First-principles data

compound	space group	functional	volume [Å³/atom]	lab value
Zr4Ga2S	Pbam, no. 55	DFT-r2SCAN	20.8	-
Ag2HgSnSe2S2	C2, no. 5	DFT-r2SCAN	26.4	-
Ti3Al3C	Fd-3m, no. 227	DFT-r2SCAN	14.3	-
YBiCr2O8	F222, no. 22	r²SCAN+U	13.7	-
YAg3O4	Pm-3n, no. 223	DFT-r2SCAN	13.7	-
CsTbCdSe3	Cmcm, no. 63	DFT-r2SCAN	32.2	volume = 31.23 Å³/atom (153 K, diffraction)
KLiO	Cmce, no. 64	DFT-r2SCAN	14.5	-
K3SbSe4	R3c	HSEsol	31.7	volume = 31.74 Å³/atom (diffraction)
Ba3WO6	Fm-3m, no. 225	DFT-HSE06	17.2	-
Sr2ZnTeO6	C2/m	DFT-r2SCAN	12.6	-
Ca3Ga2N4	I41/acd, no. 142	DFT-HSE06	13.8	-
MgIn2SnN4	I-42m, no. 121	DFT-r2SCAN	14.8	-
Mg2ZrIn4	I4/mmm	DFT-r2SCAN	22.9	-
Ag2CdZn3Ga2S8	P1	r²SCAN+rVV10	20.9	-
LiY3Ga	Cmcm, no. 63	DFT-r2SCAN	29.2	-
Ti3VC4	Cmmm	DFT-r2SCAN	9.8	-
CaNi2Zn3	P6/mmm, no. 191	DFT-r2SCAN	15.4	-
Sr7Au3	P63mc, no. 186	DFT-r2SCAN	38.5	volume = 38.00 Å³/atom (diffraction)
CuNiMnO4	P4122	r²SCAN+U	10.1	-
Ge3TeSe2	P-3m1, no. 164	r²SCAN+rVV10	25.3	-
Ba2TeO5	C2/c, no. 15	r²SCAN+rVV10	15.7	-
Ce2OS2	P21/c, no. 14	DFT-r2SCAN	22.0	-
CdAlSbSe	R3m	DFT-r2SCAN	29.0	-
NiHf2N2	I4/mmm, no. 139	DFT-r2SCAN	11.7	-